First-principles data

r²SCAN+rVV10 predicts that cubic BaF2 (remark: without LO-TO splitting) has a highest-frequency Γ mode without LO–TO splitting of 249 cm-1. As measured, it has a highest zone-centre phonon of 240.9 cm⁻¹ (fluorite, single crystal, 300 K, Raman spectroscopy).

G0W0@HSE06 predicts that Cl1 Cr1 O1 in No. 59 (r2SCAN+U+rVV10 relaxed structure) has a calculated direct band gap of 4.37 eV. Experimentally, Cl1 Cr1 O1 (Pmmn) has a band gap of 3.2 eV.

LAK, Reuss's bound, as under hydrostatic pressure gives 1T-TiSe2 in No. 164 a bulk modulus B of 24 GPa.

PET-OMat (a learned potential that was trained on PBE), at its own relaxed structure and not DFT's gives Be2SiO4 in R-3 an average volume per atom of 9 Å³ per atom. Experiment gives it a volume of 8.82 Å³/atom (diffraction).

r²SCAN+D3 predicts that La5 Si3 in No. 140 has a spin contribution to the La magnetic moment of 0.34 μB.

PBE0 predicts that Al2 Ni1 Y1 in No. 63 has a formation energy of -0.7 eV/atom.

vdW-DF-cx gives Bi1 Ge1 Rb1 S4 in No. 14 an average volume per atom of 27 Å³ per atom. Experimentally, it has a volume of 27.41 Å³/atom (153 K, diffraction).

optB86b-vdW predicts that B2 NiAl has an average volume per atom of 12 Å³ per atom. In experiments on it, the volume is 11.96 Å³/atom (diffraction).

r²SCAN+rVV10 predicts that hcp Ru has a v_L of 7.13 km/s, a transverse sound velocity of 4.14 km/s and a Debye temperature T_D of 576 K. In experiments on it, the longitudinal speed of sound is 6530 m/s, or 6.53 km/s (hcp, 293 K), the transverse speed of sound is 3740 m/s (hcp) and the Debye temperature is 600 K (hexagonal, approximate).

GLLB-SC predicts that Li3N in P6/mmm (on the r2SCAN structure) has a calculated bandgap of 2.6 eV. In experiments on it, the band gap is 2.2 eV (300 K).

PBEsol gives Ba3NiTa2O9 in P-3m1 (remark: of the electrons alone, at long wavelengths) a n of 2.36 and an optical birefringence of 0.00340.

LDA gives Li1 O8 V3 in No. 11 (remark: without LO-TO splitting) a highest-frequency Γ mode without LO–TO splitting of 1051 cm-1.

revPBE predicts that γ′-Ni3Al in No. 221 has an effective isotropic shear modulus μ of 84.5 GPa, an aggregate Young's modulus of 218 GPa, a polycrystalline Poisson's ratio ν of 0.289, a single-crystal elastic constant C11 of 234 GPa, a single-crystal elastic constant C12 of 141 GPa and a single-crystal elastic constant C13 of 141 GPa. As measured, Ni3Al (Pm-3m) has a shear modulus of 77.3 GPa (L1_2), a Young's modulus of 203.1 GPa (L1_2), a Poisson's ratio of 0.305 (polycrystal, 298 K), a C11 of 223 GPa (L1_2, single crystal, 298 K) and a C12 of 148 GPa (quoted from Yoo).

rVV10 gives Bi3 Cs1 Se5 in No. 62 a formation energy of -0.6 eV/atom.

G0W0@HSE06 predicts that CsCl-type TlBr in Pm-3m (on the r2SCAN+rVV10 structure) has a calculated bandgap of 3.4 eV. In the lab, it shows a band gap of 2.68 eV (CsCl type, indirect).

revTPSS gives Heusler Co2VGa an a-axis lattice constant of 5.687 Å. Experimentally, it has a = 5.779 Å (Heusler).

optB88-vdW gives rock-salt TaC in Fm-3m an a-axis lattice constant of 4.479 Å. As measured, it has a = 4.451 Å (B1).

r²SCAN+rVV10 predicts that Ge1 Ir1 in No. 62 has an a-axis lattice constant of 5.566 Å, a b-axis lattice constant of 3.541 Å and a length of lattice vector c of 6.273 Å. Experimentally, it has a = 5.611, b = 3.49, c = 6.281 Å (diffraction, on the paper's own axes).

OFR2 gives Cu2CdSiS4 in Pmn21 an a-axis lattice constant of 7.577 Å, a b-axis lattice constant of 6.405 Å and a length of lattice vector c of 6.213 Å. When it is measured, a = 7.6, b = 6.48, c = 6.25 Å (diffraction, on the paper's own axes).

revPBE gives B2 LaAg a formation energy of -0.3 eV/atom.

r²SCAN-L predicts that tetragonal TlSe has an average volume per atom of 30 Å³ per atom. In experiments on it, the volume is 28.02 Å³/atom (diffraction).

r2SCAN gives K2EuSiSe5 in P21/c an a-axis lattice constant of 11.691 Å, a b-axis lattice constant of 9.872 Å, a length of lattice vector c of 8.897 Å and a β angle of 91.18 degrees.

LDA gives Ga1 K1 Se4 Sn1 in No. 23 an a-axis lattice constant of 6.339 Å, a b-axis lattice constant of 7.899 Å and a length of lattice vector c of 7.904 Å.

AM05 predicts that monoclinic B2S3 (remark: it relaxed far from the starting structure) has an average volume per atom of 51 Å³ per atom. In experiments on B2S3 (P21/c), the volume is 20.04 Å³/atom (diffraction).